DFT results

Zn3Al4O9 (C2/c) was studied in a calculation of effective masses (r²SCAN on HSE06's structure, without spin-orbit coupling), where its density-of-states mass of the electrons equals 0.37 mₑ, its density-of-states mass of the holes equals 5.33 mₑ, its mean hole mass equals 4.13 mₑ, its electrons' least distance to the next band, among the states near their edge equals 0.79 eV, its electron mass in the lightest direction equals 0.36 mₑ and its electron mass in the heaviest direction equals 0.40 mₑ.

Within r²SCAN+rVV10, Na2Bi2HfTi2O10 (P21/c) is found to have a density-of-states mass of the electrons of 3.22 mₑ, a density-of-states mass of the holes of 13.11 mₑ, an electrons' least distance to the next band, among the states near their edge of 0.00 eV, an electron mass in the lightest direction of 0.83 mₑ, a distance from the electrons' edge to the other spin's of 0.00 eV and an electrons' distance to the next band at their edge of 0.00 eV.

Cs2AgYCl6 (Fm-3m) was studied in r²SCAN+rVV10, where its density-of-states mass of the electrons equals 2.29 mₑ, its density-of-states mass of the holes equals 9.20 mₑ, its electrons' least distance to the next band, among the states near their edge equals 0.00 eV, its electron mass in the lightest direction equals 1.14 mₑ, its electron mass in the heaviest direction equals 1.14 mₑ and its distance from the electrons' edge to the other spin's equals 0.00 eV.

orthorhombic Bi₂GeO₅ (Cmc2₁) was studied in a calculation of effective masses (r²SCAN on HSE06's structure, without spin-orbit coupling), where its density-of-states mass of the electrons equals 1.06 mₑ, its density-of-states mass of the holes equals 2.78 mₑ, its mean hole mass equals 2.33 mₑ, its electrons' least distance to the next band, among the states near their edge equals 1.00 eV, its electron mass in the lightest direction equals 0.42 mₑ and its electron mass in the heaviest direction equals 6.03 mₑ.

Within a calculation of effective masses (r²SCAN on HSE06's structure, without spin-orbit coupling), orthorhombic BaLaAlO₄ (Pnma) is found to have a density-of-states mass of the electrons of 0.58 mₑ, a density-of-states mass of the holes of 3.86 mₑ, a mean hole mass of 1.84 mₑ, an electrons' least distance to the next band, among the states near their edge of 0.37 eV, an electron mass in the lightest direction of 0.48 mₑ and an electron mass in the heaviest direction of 0.84 mₑ.

Within r²SCAN+rVV10, InAsO4 (P2/c) is found to have a density-of-states mass of the electrons of 0.23 mₑ, a density-of-states mass of the holes of 8.30 mₑ, an electrons' least distance to the next band, among the states near their edge of 3.29 eV, an electron mass in the lightest direction of 0.21 mₑ, an electron mass in the heaviest direction of 0.26 mₑ and a distance from the electrons' edge to the other spin's of 0.00 eV.

tetragonal CaSb₂O₄ (P4₂/mbc) was studied in a calculation of effective masses (r²SCAN on HSE06's structure, without spin-orbit coupling), where its density-of-states mass of the electrons equals 0.99 mₑ, its density-of-states mass of the holes equals 3.13 mₑ, its mean hole mass equals 1.72 mₑ, its electrons' least distance to the next band, among the states near their edge equals 0.35 eV, its electron mass in the lightest direction equals 0.93 mₑ and its electron mass in the heaviest direction equals 1.27 mₑ.

Within a calculation of effective masses (r²SCAN on HSE06's structure, without spin-orbit coupling), alpha-Ga₂O₃ is found to have a density-of-states mass of the electrons of 0.25 mₑ, a density-of-states mass of the holes of 6.84 mₑ, a mean hole mass of 1.93 mₑ, an electrons' least distance to the next band, among the states near their edge of 3.86 eV, an electron mass in the lightest direction of 0.26 mₑ and an electron mass in the heaviest direction of 0.26 mₑ. Experiment gives Ga2O3 (alpha (corundum, rhombohedral), R-3c) an electron mass of 0.297 m_e (film, in the basal plane, infrared ellipsometry).

Within r²SCAN+rVV10, monoclinic Rb₅K₂Ag₈V₅O₂₀ (C2) is found to have a density-of-states mass of the electrons of 1.97 mₑ, a density-of-states mass of the holes of 2.46 mₑ, an electrons' least distance to the next band, among the states near their edge of 0.15 eV, an electron mass in the lightest direction of 0.98 mₑ, a distance from the electrons' edge to the other spin's of 0.00 eV and an electrons' distance to the next band at their edge of 0.18 eV.

tetragonal Cd₄MnTeSe₄ (I4̄) was studied in r²SCAN+rVV10, where its density-of-states mass of the electrons equals 0.06 mₑ, its density-of-states mass of the holes equals 1.15 mₑ, its electrons' least distance to the next band, among the states near their edge equals 3.26 eV, its electron mass in the lightest direction equals 0.10 mₑ, its electron mass in the heaviest direction equals 0.10 mₑ and its distance from the electrons' edge to the other spin's equals 0.22 eV.

tetragonal NaAlS₂ (I4̄2d) was studied in DFT (r2SCAN), where its density-of-states mass of the electrons equals 0.31 mₑ, its density-of-states mass of the holes equals 2.42 mₑ, its electrons' least distance to the next band, among the states near their edge equals 0.19 eV, its electron mass in the lightest direction equals 0.31 mₑ, its electron mass in the heaviest direction equals 0.32 mₑ and its distance from the electrons' edge to the other spin's equals 0.00 eV.

Within r²SCAN+rVV10, rhombohedral Cd(OH)Cl (R3m) is found to have a density-of-states mass of the electrons of 0.32 mₑ, a density-of-states mass of the holes of 8.63 mₑ, an electrons' least distance to the next band, among the states near their edge of 3.90 eV, an electron mass in the lightest direction of 0.32 mₑ, an electron mass in the heaviest direction of 0.33 mₑ and a distance from the electrons' edge to the other spin's of 0.00 eV.

orthorhombic LiGa₃O₂N₂ (Pmc2₁) was studied in a calculation of effective masses (r²SCAN on HSE06's structure, without spin-orbit coupling), where its density-of-states mass of the electrons equals 0.27 mₑ, its density-of-states mass of the holes equals 2.06 mₑ, its mean hole mass equals 0.98 mₑ, its electrons' least distance to the next band, among the states near their edge equals 1.69 eV, its electron mass in the lightest direction equals 0.26 mₑ and its electron mass in the heaviest direction equals 0.32 mₑ.

rhombohedral HgSn(BO₃)₂ (R3̄) was studied in r²SCAN+rVV10, where its density-of-states mass of the electrons equals 0.45 mₑ, its density-of-states mass of the holes equals 5.63 mₑ, its electrons' least distance to the next band, among the states near their edge equals 3.32 eV, its electron mass in the lightest direction equals 0.39 mₑ, its electron mass in the heaviest direction equals 0.65 mₑ and its distance from the electrons' edge to the other spin's equals 0.00 eV.

orthorhombic Ge₂SiO₆ (Pnma) was studied in r²SCAN+rVV10, where its density-of-states mass of the electrons equals 0.38 mₑ, its density-of-states mass of the holes equals 5.76 mₑ, its electrons' least distance to the next band, among the states near their edge equals 1.49 eV, its electron mass in the lightest direction equals 0.31 mₑ, its electron mass in the heaviest direction equals 0.47 mₑ and its distance from the electrons' edge to the other spin's equals 0.00 eV.

Within DFT (r2SCAN), monoclinic LiCuBeAl₂S₅ (P2₁) is found to have a density-of-states mass of the electrons of 1.70 mₑ, a density-of-states mass of the holes of 3.04 mₑ, an electrons' least distance to the next band, among the states near their edge of 0.01 eV, an electron mass in the lightest direction of 0.42 mₑ, an electron mass in the heaviest direction of 4.35 mₑ and a distance from the electrons' edge to the other spin's of 0.00 eV.

monoclinic LiZnAlS₃ (P2₁) was studied in DFT (r2SCAN), where its density-of-states mass of the electrons equals 0.31 mₑ, its density-of-states mass of the holes equals 2.07 mₑ, its electrons' least distance to the next band, among the states near their edge equals 0.42 eV, its electron mass in the lightest direction equals 0.27 mₑ, its electron mass in the heaviest direction equals 0.38 mₑ and its distance from the electrons' edge to the other spin's equals 0.00 eV.

Within r²SCAN+rVV10, trigonal Li₃SbAs₂O₉ (P3̄) is found to have a density-of-states mass of the electrons of 0.64 mₑ, a density-of-states mass of the holes of 13.96 mₑ, an electrons' least distance to the next band, among the states near their edge of 0.49 eV, an electron mass in the lightest direction of 0.49 mₑ, an electron mass in the heaviest direction of 1.46 mₑ and a distance from the electrons' edge to the other spin's of 0.00 eV.

Within r²SCAN+rVV10, trigonal GaGeAsO₆ (P312) is found to have a density-of-states mass of the electrons of 0.25 mₑ, a density-of-states mass of the holes of 8.49 mₑ, an electrons' least distance to the next band, among the states near their edge of 3.97 eV, an electron mass in the lightest direction of 0.25 mₑ, an electron mass in the heaviest direction of 0.27 mₑ and a distance from the electrons' edge to the other spin's of 0.00 eV.

Within r²SCAN+rVV10, triclinic RbKNa₂Bi₂Si₂O₇(CO₃)₂ (P1) is found to have a density-of-states mass of the electrons of 1.14 mₑ, a density-of-states mass of the holes of 13.69 mₑ, an electrons' least distance to the next band, among the states near their edge of 0.25 eV, an electron mass in the lightest direction of 0.64 mₑ, an electron mass in the heaviest direction of 1.98 mₑ and a distance from the electrons' edge to the other spin's of 0.00 eV.

Within r²SCAN+rVV10, CdCl2 (P42/mnm) is found to have a density-of-states mass of the electrons of 0.33 mₑ, a density-of-states mass of the holes of 3.51 mₑ, an electrons' least distance to the next band, among the states near their edge of 3.05 eV, an electron mass in the lightest direction of 0.31 mₑ, an electron mass in the heaviest direction of 0.35 mₑ and a distance from the electrons' edge to the other spin's of 0.00 eV.

trigonal InAlTeO₆ (P312) was studied in r²SCAN+rVV10, where its density-of-states mass of the electrons equals 0.29 mₑ, its density-of-states mass of the holes equals 21.31 mₑ, its electrons' least distance to the next band, among the states near their edge equals 4.35 eV, its electron mass in the lightest direction equals 0.29 mₑ, its electron mass in the heaviest direction equals 0.31 mₑ and its distance from the electrons' edge to the other spin's equals 0.00 eV.

GaAsO4 (Cmcm) was studied in r²SCAN+rVV10, where its density-of-states mass of the electrons equals 0.32 mₑ, its density-of-states mass of the holes equals 2.92 mₑ, its electrons' least distance to the next band, among the states near their edge equals 2.66 eV, its electron mass in the lightest direction equals 0.28 mₑ, its electron mass in the heaviest direction equals 0.38 mₑ and its distance from the electrons' edge to the other spin's equals 0.00 eV.

cubic HgAl₂O₄ (Fd3̄m) was studied in r²SCAN+rVV10, where its density-of-states mass of the electrons equals 0.26 mₑ, its density-of-states mass of the holes equals 5.42 mₑ, its electrons' least distance to the next band, among the states near their edge equals 2.97 eV, its electron mass in the lightest direction equals 0.27 mₑ, its electron mass in the heaviest direction equals 0.27 mₑ and its distance from the electrons' edge to the other spin's equals 0.00 eV.